First-principles data

Formula; Space group; System; Theory; Remark; Result; experiment
GaAs (gallium arsenide); -; under biaxial strain of -3% in the (001) plane; LDA; -; "orientationally averaged effective hole mass (harmonic average) 0.088 m0; strain energy per atom 16.72 meV atom⁻¹; average in-plane normal stress (+ tensile, − compressive) -4.104 GPa"; unstrained GaAs (F-43m): hole mass 0.5 m_e (averaged)
SnPtS4; P-3m1; -; PBE+D3(BJ); -; static k value 16.6; -
trigonal YGa₂BN₄; P3m1, #156; -; PBE; -; theoretical min. direct gap 1.797 eV; -
tetragonal MnCo₃PtNi₃; P-4m2, #115; -; WC; -; "density of states within about 0.2 eV of the Fermi energy 1.502 states/eV per atom; spin polarisation near the Fermi level -18.58 %; largest on-site spin moment 2.580 μB"; -
rhombohedral Al₂SeS; R3m, #160; ordering with R3m symmetry, 17% of pairs unlike; PBE+D3(BJ); -; "ρ_calc 2.994 g/cm^3; ⟨dNN⟩ 2.382 Å; unit-cell parameter a 3.636 Å; length of lattice vector c 95.89 Å"; -
MgO (magnesium oxide); -; -; r2SCAN; -; "Voigt–Reuss–Hill shear modulus 138.2 GPa; E_VRH 326.7 GPa; elastic modulus C11 321.1 GPa; elastic modulus C12 96.30 GPa; elastic modulus C44 158.6 GPa"; shear modulus 129.4 GPa (periclase, 298 K, Voigt-Reuss-Hill average), Young's modulus 310 GPa (NaCl type, polycrystal), C11 296.7 GPa (rocksalt (cubic periclase), single crystal, 300 K, Brillouin light scattering), C12 95.1 GPa (293 K), C44 157.1 GPa (cubic, single crystal)
15R-SiC; R3m; +0.5% biaxial strain in the (0001) plane; mBJ; -; theoretical Eg 2.92 eV; unstrained SiC (15R, R3m): band gap 3.02 eV (0 K)
trigonal TaNb₂C₃; P-3m1, #164; uniaxial strain ε = +3.6% along [0001]; PBE; -; average lateral strain -0.880 %; -
tetragonal SnPbGe₂; P-4m2, #115; -; rSCAN; doubtful; density of states within about 0.2 eV of the Fermi energy 0.072 states/eV per atom; -
monoclinic Sc₂InN₃; C2/m, #12; ordering with C2/m symmetry, 44% of pairs unlike; r2SCAN; -; formation energy -1.43 eV atom⁻¹; -
trigonal CSi₅; P3m1, #156; -; PBE; -; density of states within about 0.2 eV of the Fermi energy 0.097 states/eV per atom; -
rock-salt TiN; Fm-3m; +2% uniaxial strain along [001]; PBE+D3(BJ)-ATM; -; "electronic density of states at the Fermi level N(EF) 0.423 states/eV per atom; mean magnitude of the group velocity on the Fermi surface 7.104 10⁵ m/s; strain energy per atom 6.779 meV atom⁻¹; axial stress under uniaxial loading (tensile positive) 10.95 GPa"; -